C12H12O4 (C2/m), at 3 GPa
functional: r2SCAN+D3(BJ)
lattice constant a: 11.92 Å
lattice constant b: 5.851 Å
lattice constant c: 6.028 Å
density: 1.740 g/cm³
mean distance to the nearest neighbour: 1.146 Å
shortest distance from H to its first shell of neighbours: 1.078 Å
measured: C12H12O4 (C2/m): a = 13.58, b = 6.437, c = 5.895 Å (single crystal, 293 K, single-crystal X-ray diffraction, on the paper's own axes)

PdAl₂ (Fm-3m)
functional: vdW-DF3-opt1
volume: 17 Å³ per atom

WRuNi₂Ge₂ (P4mm)
functional: DFT-PBEsol
magnetic moment: 0.1 μB per atom

Ni₇Pb (P-6m2)
functional: SevenNet-0 (machine-learned potential)
remark: without LO-TO splitting
highest zone-center phonon: 257 cm⁻¹

VNb₇ (P4/mmm)
functional: DFT (r2SCAN)
volume: 17 Å³ per atom

ZrVS₃Se (Pm), -1.5% uniaxial strain along [010]
functional: MS-B86bl
magnetic moment: 0.2 μB per atom

MnNi₈Pt₂Pd (Amm2)
functional: DFT-PBEsol
formation energy: -0.1 eV per atom

Sr₄Ag₃Ga (Pmm2)
functional: HISS
calculated band gap: 0.0 eV